Calculated properties

r2SCAN gives trigonal CGa$_{4}$N$_{3}$V$_{8}$ [P-3m1, trigonal] a volume of 11.6 Å³/atom. Experiment gives BaZr(BO3)2 (R3c) a volume of 13.07 Å³/atom (diffraction). HSE06 predicts that BaZr(BO3)2 [R-3c] has a volume of 13.2 Å³/atom. r2SCAN gives tetragonal Mg$_{2}$P$_{4}$SiSn [I-4, tetragonal] a volume of 22.9 Å³/atom. When Na2O (Fm-3m) is measured, the volume is 14.25 Å³/atom (diffraction). r2SCANh predicts that antifluorite Na$_{2}$O has a volume of 13.7 Å³/atom. r2SCAN predicts that triclinic barium vanadium oxide Ba$_{2}$V$_{2}$O$_{7}$ [P-1, triclinic] has a volume of 16.4 Å³/atom. r2SCAN predicts that tetragonal Mg$_{2}$Pt$_{3}$Sn$_{2}$ intermetallic [P-4m2, tetragonal] has a volume of 18.6 Å³/atom. r2SCAN gives Fe4Al3Si [I4/mmm] a volume of 11.7 Å³/atom. In experiments on Rb2S (Fm-3m), the volume is 37.31 Å³/atom (diffraction). r2SCAN gives Ni2In-type Rb$_{2}$S a volume of 32.7 Å³/atom.